{"formula": "AgCoF5", "sg": "C2/c", "xc": "r²SCAN+U", "net magnetic moment μ [μB/atom]": 0.00}
{"formula": "CaNiRuB2", "sg": "I-4m2", "xc": "DFT (r2SCAN)", "B_0 [GPa]": 98}
{"formula": "pyrochlore bismuth stannate (411)", "sg": "Fd-3m", "xc": "DFT (r2SCAN)", "work function φ [eV]": 5.77}
{"formula": "La5Au2 (312)", "sg": "C2/c", "xc": "DFT (r2SCAN)", "remark": "perhaps lowered by a distortion", "specific surface energy [J m⁻²]": 0.84}
{"formula": "Cs4Tl2O", "sg": "R-3m", "case": "spins: c", "xc": "HSE06 with spin-orbit coupling, spins along c", "bandgap calculated using HSE06 with SOC [eV]": 0.51, "signed inversion gap at the HSE06 level (positive if normal, negative if inverted) [eV]": 0.54}
{"formula": "Ti6In2O", "sg": "C2/m", "case": "gap: HSE06, wavelength: 248, period: 100, width: 30, height: 150", "xc": "PBEsol, with independent particles", "thin-film refractive index (n) at λ = 248 nm": 1.92, "film extinction coefficient at 248 nm": 2.33}
{"formula": "Pb2IClF2", "sg": "P4mm", "xc": "DD-r²SCANH with spin-orbit coupling", "calculated band gap [eV]": 3.46}
{"formula": "NaSmTe2", "sg": "R-3m", "xc": "DD-r²SCANH", "remark": "4f levels left out", "E_g^dir − E_g (DD-r2SCANH) [eV]": 1.05}
{"formula": "SmGaO3", "sg": "Pnma", "xc": "r²SCAN+rVV10", "cell volume per atom [Å³/atom]": 11.3}
{"formula": "K2AgNbS4", "sg": "Fddd", "xc": "DD-r²SCANH with spin-orbit coupling", "E_g^dir − E_g (DD-r2SCANH) [eV]": 0.00}
{"formula": "CuNiV4O12", "sg": "P-1", "xc": "r²SCAN+U", "largest local moment [μB]": 1.68, "μ_0M_s [T]": 0.00, "energy of the lowest non-ferromagnetic order relative to the ferromagnetic state [meV per magnetic atom]": -2}
{"formula": "Ni5Ru2", "sg": "C2/c", "case": "(201) surface", "xc": "DFT (r2SCAN)", "specific surface energy [J m⁻²]": 2.17}
{"formula": "AuScS2", "sg": "R-3m", "xc": "r²SCAN's bands fitted to HSE06's (with spin-orbit coupling)", "electronic band gap used (HSE06 hybrid functional, spin-orbit effects included) [eV]": 2.06}
{"formula": "B-phase vanadium dioxide", "xc": "hybrid DFT (HSE06)", "calculated band gap [eV]": 0.79, "expt.": "band gap = 0.6 eV (give or take 0.1, in a phase that strain holds, at an unstated temperature, by infrared spectroscopy and ellipsometry, on a twinned crystal)"}
{"formula": "Nb3N2", "sg": "R-3c", "xc": "Boltzmann equation in r²SCAN", "wave-like tunneling fraction of the lattice thermal conductivity at room temperature from the Boltzmann transport equation with r2SCAN [%]": 0.18, "⟨Γ/ω⟩ (phonon BTE, r2SCAN, 300 K) [%]": 0.15}
{"formula": "GdPd2O4", "sg": "I41/a", "xc": "Meep, on r²SCAN", "dense-line contrast of the mask [%]": 100, "mask ΔBF between two pitches [nm]": 8.3}
{"formula": "ThMnSi2", "sg": "Cmcm", "xc": "DFT (r2SCAN)", "cell volume per atom [Å³/atom]": 18.4}
{"formula": "Hg4Te3S", "sg": "P-43m", "xc": "hybrid DFT (HSE06)", "calculated band gap [eV]": 0.00}
{"formula": "NaSrCu", "sg": "P-3m1", "xc": "DFT (r2SCAN)", "B_0 [GPa]": 14}
{"formula": "CaB2C6", "sg": "Fmm2", "xc": "AMSET without the carriers' screening of phonons (r²SCAN's bands fitted to HSE06's, with spin-orbit coupling)", "AMSET-calculated electron mobility μ_e at room temperature [cm² V⁻¹ s⁻¹]": 335, "(S²σ)_max (n-type, T = 300 K, AMSET) [μW/(cm K²)]": 12.3, "AMSET thermopower at n = 10¹⁹ cm⁻³ and T = 300 K [uV/K]": -212, "peak n-type ZT at room temperature with an assumed lattice thermal conductivity": 0.29, "AMSET-calculated n-type mobility at room temperature along the axis with the second-highest mobility [cm² V⁻¹ s⁻¹]": 452, "Fröhlich scattering rate for electrons in the pristine material at room temperature [per ps]": 18.9}
{"formula": "Mg3ZnTe4", "sg": "P-43m", "xc": "r²SCAN+rVV10", "theoretical density [g cm⁻³]": 4.20, "decomposition energy (negative if stable) [meV per atom]": 15, "E_coh [eV atom⁻¹]": 3.02}
{"formula": "GaVO4 (gallium vanadate)", "sg": "Cmcm", "xc": "r²SCAN, harmonic", "r2SCAN frequency of the lowest optical mode at Γ (negative values denote imaginary frequencies) [cm⁻¹]": 158, "r2SCAN frequency of the highest-lying Γ phonon before the LO-TO correction [cm⁻¹]": 963, "r2SCAN frequency of the softest cell-doubling mode (imaginary shown as negative) [cm⁻¹]": 90, "frequency of the most unstable phonon mode from r2SCAN (negative, or 0 if all modes are stable) [cm⁻¹]": 0, "maximum phonon frequency (r2SCAN) [cm⁻¹]": 1032, "average phonon frequency (r2SCAN) [cm⁻¹]": 418}
{"formula": "zircon-type yttrium arsenate", "xc": "hybrid DFT (HSE06)", "formation energy from the elements [eV atom⁻¹]": -2.50}
{"formula": "MgRhP", "sg": "P-62m", "xc": "DFT (r2SCAN)", "B_0 [GPa]": 150}